DFT results

Within PBEsol, a sheet of WPCl (remark: without LO-TO splitting) is found to have a highest zone-center phonon frequency of 404 cm-1.
In the lab, RuTa (P4/mmm) shows a volume of 15.96 Å³/atom (diffraction). Within PBE, β′-RuTa is found to have a volume of 16.0 Å³/atom.
A nanosheet of Bi$_3$SbTe$_6$ was studied in PBEsol+D3(BJ), where its formation energy equals -0.03 eV/atom.
Within LDA, HfTi$_4$CN$_4$ in R3m (-2.25% biaxial strain in the (0001) plane) is found to have a volume of 9.4 Å³/atom.
Within GFN1-xTB (tight binding), B$_2$NP in R3m (-1.5% biaxial strain in the (0001) plane) is found to have a volume of 8.7 Å³/atom.
Within PBEsol, Cd$_3$Mg$_3$S$_4$Se$_2$ in Cm is found to have a calculated smallest direct gap of 0.572 eV.
Cu$_2$AgPt in R$\bar{3}$m was studied in PBEsol, where its density of states within about 0.2 eV of the Fermi level equals 0.330 states/eV per atom, its mean Fermi velocity equals 9.002 10⁵ m/s, its Drude plasma energy (mean over directions) equals 7.309 eV, its Drude plasma energy (in the basal plane) equals 7.683 eV, its Drude plasma energy (along c) equals 6.496 eV and its resistivity times mean free path, ρλ (mean over directions) equals 8.492 10⁻¹⁶ Ω m².
MoCr$_2$O$_9$ in P4/mmm was studied in PBEsol, where its density of states within about 0.4 eV of the Fermi level equals 0.485 states/eV per atom.
Within LDA, Zr$_2$CaSrO$_6$ in Imm2 (at 15 GPa) is found to have a volume of 12.1 Å³/atom.
BaSnP2O8 in P-3m1 was studied in PBE (remark: doubtful), where its hole mass (harmonic mean over directions) equals 1.587 m_e.
Within PBEsol, SnZnTi$_6$ in P$\bar{6}$m2 (-0.5% biaxial strain in the (11-20) plane) is found to have a lattice constant a of 5.703 Å, a lattice constant c of 4.647 Å, a density of 5.949 g/cm³, a mean distance to the nearest neighbour of 2.843 Å, a shortest distance from Ti to its first shell of neighbours of 2.837 Å and a longest distance from Ti to its first shell of neighbours of 2.904 Å.
CuTe in F-43m was studied in PBEsol, where its density of states within about 0.2 eV of the Fermi level equals 0.713 states/eV per atom and its mean Fermi velocity equals 6.473 10⁵ m/s.
Within LDA, Sn$_3$SiO$_8$ in C2 (on the lattice of SiGe3O8) is found to have a mean electron effective mass of 0.37 m_e.
Measurements on unstrained PtS2 (P-3m1) find a volume of 18.26 Å³/atom (diffraction). Within PBE+D3(BJ), PtS2 in P-3m1 (-0.8% biaxial strain in the (0001) plane) is found to have a volume of 17.2 Å³/atom.
Within LAK, SnTiSr$_2$O$_6$ in Fm$\bar{3}$m is found to have a volume of 12.9 Å³/atom.
A nanosheet of Y$_2$Sb$_4$Te$_9$ was studied in r²SCAN, where its calculated smallest direct gap equals 1.266 eV.
Pb$_2$SeTe in Pmc2$_1$ (+3% biaxial strain in the (100) plane) was studied in PBEsol, where its mean in-plane stress, positive in tension equals 1.514 GPa.
LaNdH6 in R-3m was studied in PET-OMat-S (machine-learned potential), where its lowest optical phonon at the zone centre (negative if imaginary) equals 56.44 cm⁻¹.
Within PBEsol, Nb2WCrN4 in Pmm2 is found to have a calculated band gap of 0.00 eV.
chalcopyrite CdGeAs2 in I-42d (+1.5% biaxial strain in the (001) plane, other dimensions held) was studied in MACE-MPA-0 (machine-learned potential), where its energy relative to the unstrained cell equals 4.552 meV/atom and its mean in-plane stress, positive in tension equals 1.773 GPa.
Within EAM (force field), NiPdPtFe in Pmm2 (+1.2% biaxial strain in the (001) plane) is found to have a volume of 13.0 Å³/atom.
Within PBE, MnRb$_7$P$_4$ in Pmn2$_1$ is found to have a volume of 34.8 Å³/atom.
Within GFN1-xTB (tight binding), Ge$_2$Sn in P3m1 is found to have a volume of 26.9 Å³/atom.
Within PBE, Pb$_6$S$_3$SeTe$_2$ in C2/m (remark: doubtful) is found to have a hole mass (harmonic mean over directions) of 0.140 m_e.
Within PET-OMat-S (machine-learned potential), Hg$_5$Se$_4$Te in I$\bar{4}$m2 is found to have a lowest optical phonon at the zone centre (negative if imaginary) of 19.91 cm⁻¹.
Within r²SCAN, SrInAl2As in P3m1 is found to have a density of states within about 0.2 eV of the Fermi level of 0.355 states/eV per atom.
Within PBE+D3(BJ), Zr$_2$Hf$_2$S$_3$Se$_5$ in P3m1 (+3% biaxial strain in the (0001) plane) is found to have a hole mass (harmonic mean over directions) of 0.533 m_e, an energy relative to the unstrained cell of 17.82 meV/atom and a mean in-plane stress, positive in tension of 3.947 GPa.
RuTiSr$_2$O$_6$ in I4/m (on the lattice of Sr2HfRuO6) was studied in r²SCAN+rVV10, where its density of states within about 0.2 eV of the Fermi level equals 0.239 states/eV per atom, its spin polarisation near the Fermi level equals -100 % and its largest spin moment on one atom equals 1.481 μB.
In the lab, unstrained Sr2RuO4 (K2NiF4 type, I4/mmm) shows a = 3.875, c = 12.728 Å and a density of 5.911 g/cm³. layered perovskite Sr2RuO4 in I4/mmm (-4.5% biaxial strain in the (001) plane) was studied in PBEsol, where its lattice constant a equals 3.658 Å, its lattice constant c equals 13.01 Å, its density equals 6.489 g/cm³, its mean distance to the nearest neighbour equals 2.089 Å, its shortest distance from Sr to its first shell of neighbours equals 2.463 Å and its longest distance from Sr to its first shell of neighbours equals 2.665 Å.
Within LDA, ReVSe$_4$ in P$\bar{6}$m2 (remark: doubtful: it includes the strain energy of another functional's geometry) is found to have a formation energy of -0.46 eV/atom.
Within HSE06@PBE, AlRbF$_4$ in Pmmn is found to have a calculated band gap of 9.56 eV.
Within PBE, PbFe$_6$Y$_{12}$ in Im$\bar{3}$ is found to have a formation energy of -0.11 eV/atom.